- Fe₂Pt [#65]: vdW-DF2 cell volume per atom 14.5 Å³/atom
- ZrIrSb [F-43m], -2.4% biaxial strain in the (001) plane: DFT (PBEsol) computed Eg (direct) 1.864 eV; vs observed: unstrained ZrIrSb (F-43m): smallest direct gap 1.9 eV (powder, diffuse reflectance)
- VMo₃Ru₄ [#187]: PBEsol+SOC total magnetic moment per atom 0.09 Bohr magnetons per atom
- SrHfF₆ [#225], started as Fm-3m: rev-vdW-DF2 cell volume per atom 21.8 Å³/atom; vs observed: SrHfF6 (P21/c): volume 15.94 Å³/atom (293 K, diffraction)
- ordered NbAs₀.₅P₀.₅ [#44]: DFT (PBEsol) lowest optical phonon frequency at Γ (imaginary shown as negative) 159.7 1/cm
- ordered SnS₀.₆Se₀.₄ [#12]: PET-OMAD-S (machine-learned potential) Voigt–Reuss–Hill shear modulus 23.07 GPa, VRH-averaged elastic modulus E 60.65 GPa, Voigt-Reuss-Hill Poisson ratio ν_VRH 0.315, aggregate compressional wave velocity VP 3.865 km/s, vt (polycrystal) 2.010 km/s, Debye characteristic temperature from elastic data 230.1 K
- Ga₂Te₅ [#87], +0.75% uniaxial strain along [100]: HSE06 hybrid DFT cell parameter along the c axis 6.914 angstrom, theoretical density 5.609 g cm⁻³, mean nearest-neighbor separation 2.700 angstrom, shortest Ga nearest-neighbour distance 2.648 angstrom, d_max from Ga to its first coordination shell 2.649 angstrom, strain averaged over the two transverse directions 0.029 %; vs observed: unstrained Ga2Te5 (tetragonal, I4/m): a = 7.913, c = 6.848 Å, density 5.85 g/cm³ (single crystal, directly measured density)
- Pb2Ge3C [Cm], at 6 GPa: rMS-RPBEl density of states N(E) averaged over approximately EF ± 0.2 eV 0.113 states/eV per atom
- ordered In₀.₂Ga₀.₈Sb [#160]: DFT (PBEsol) cell volume per atom 29.7 Å³/atom
- Ra2YMoO6 [Fm-3m]: GAM Voigt-Reuss-Hill Poisson ratio ν_VRH 0.261, aggregate compressional wave velocity VP 5.379 km/s, vt (polycrystal) 3.060 km/s, Debye characteristic temperature from elastic data 403.5 K
- YCu₄In [#216]: DFT (PBEsol) compression modulus 118 GPa
- ordered AlP₀.₂₅As₀.₇₅ [#115]: GFN1-xTB (tight binding) lowest optical phonon frequency at Γ (imaginary shown as negative) 54.46 1/cm
- SrIn₂H₂ [#164]: PET-OMAD-S (machine-learned potential) E_form -0.31 eV per atom
- ordered Sr₀.₈Ca₀.₂Te [#139]: PET-OMat-S (machine-learned potential) Voigt–Reuss–Hill shear modulus 20.47 GPa, VRH-averaged elastic modulus E 50.73 GPa, single-crystal elastic constant C11 57.98 GPa, single-crystal elastic constant C12 27.75 GPa, single-crystal elastic constant C13 11.31 GPa, single-crystal elastic constant C33 75.15 GPa
- Zn₃Ga₃Te₂SeI₃ [#157]: rVV10 cell volume per atom 31.2 Å³/atom
- Mg₆InSn [#123]: DFT (PBEsol) (remark: without LO-TO splitting) highest optical phonon frequency at Γ 242 1/cm
- Zn₄Si [#121]: r2SCAN meta-GGA cell volume per atom 16.9 Å³/atom
- InAlGa₂P₂Bi₂ [#38]: GAM density of states N(E) averaged over approximately EF ± 0.4 eV 0.156 states/eV per atom, energy relative to the composition-weighted average of InGa₃P₂Bi₂ and InAl₃P₂Bi₂ in their Amm2 forms 3.014 meV/atom
- Mo3N2 [R-3c]: r2SCAN meta-GGA electron-phonon resistivity at 300 K 47.7 μΩ·cm
- SrC₂-I, +2.4% biaxial strain in the (110) plane: SevenNet-l3i5 (machine-learned potential) energy relative to the unstrained structure 8.540 meV/atom, ⟨σ∥⟩ (tension positive) 2.767 GPa
- K₂LiScI₆ [#87]: r2SCAN meta-GGA ε(0) 22.3
- TiTaAl₂ [#65]: BEEF-vdW cell volume per atom 16.5 Å³/atom
- Hf2ZrN [Cmmm]: optB88-vdW density of states N(E) averaged over approximately EF ± 0.2 eV 0.460 states/eV per atom, average Fermi velocity 3.842 10⁵ m/s
- ScTi₃N₄ [#65]: DFT (PBEsol) compression modulus 278 GPa
- Pb₂ZnO₂Br₂ [#12]: r2SCAN meta-GGA (remark: doubtful: it includes the strain energy of another functional's geometry) E_form -1.35 eV per atom
- PtBiTe [#31]: MACE-MPA-0 (machine-learned potential) lowest optical phonon frequency at Γ (imaginary shown as negative) 43.94 1/cm
- NbW₂Mo₅ [#139]: r2SCAN meta-GGA cell volume per atom 15.9 Å³/atom
- Li₄SrSb₂ [#166], +1.5% shear strain between [1-100] and [0001]: PET-OMat-S (machine-learned potential) (remark: without LO-TO splitting) highest optical phonon frequency at Γ 379 1/cm
- PbV2O6 [C2/m]: PET-OMat-S (machine-learned potential) cell volume per atom 16.8 Å³/atom
- Nb₆PtAl [#200]: PET-MAD-S 1.6 (machine-learned potential) (remark: without LO-TO splitting) highest optical phonon frequency at Γ 273 1/cm
- GaAl₂As₂Sb [#44]: DFT-LDA cell volume per atom 24.1 Å³/atom
- GeBi₄Te₇ [#164], -2.4% uniaxial strain along [11-20]: rVV10 energy relative to the unstrained structure 3.140 meV/atom, longitudinal stress in uniaxial tension (+) or compression (−) -1.212 GPa